First-principles data

Calculations on MnNi<sub>7</sub> intermetallic (R-3m, #166) with r2SCAN (remark: doubtful) yield a bulk modulus of 198 GPa.
Calculations on In<sub>3</sub>Ga<sub>5</sub>As<sub>7</sub>Sb (Pm, #6) with PET-OMat-S (machine-learned potential) yield a bulk modulus of 50 GPa.
With PBEsol, we obtain for ZrCoNiCu intermetallic (Pmmm, #47) (at the lattice parameters of TiCoNiCu) a bulk modulus of 296 GPa.
Calculations on BaCuPb<sub>2</sub> intermetallic (Cmcm, #63) with PBEsol yield a bulk modulus of 45 GPa.
With r2SCAN, we obtain for Fe<sub>4</sub>Pt<sub>3</sub>Mn intermetallic (Pmmm, #47) a bulk modulus of 185 GPa.
Calculations on Ag<sub>2</sub>CuIn<sub>2</sub> intermetallic (C2/m, #12) with PET-OMat-S (machine-learned potential) yield a bulk modulus of 65 GPa.
Calculations on B2 ZnY with optB88-vdW yield a bulk modulus of 62 GPa. Experiment gives it a bulk modulus of 64.2 GPa (single crystal, from single-crystal elastic constants).
Calculations on thallium astatide (TlAt) (Fm-3m, #225) with PBEsol+SOC yield a bulk modulus of 18 GPa.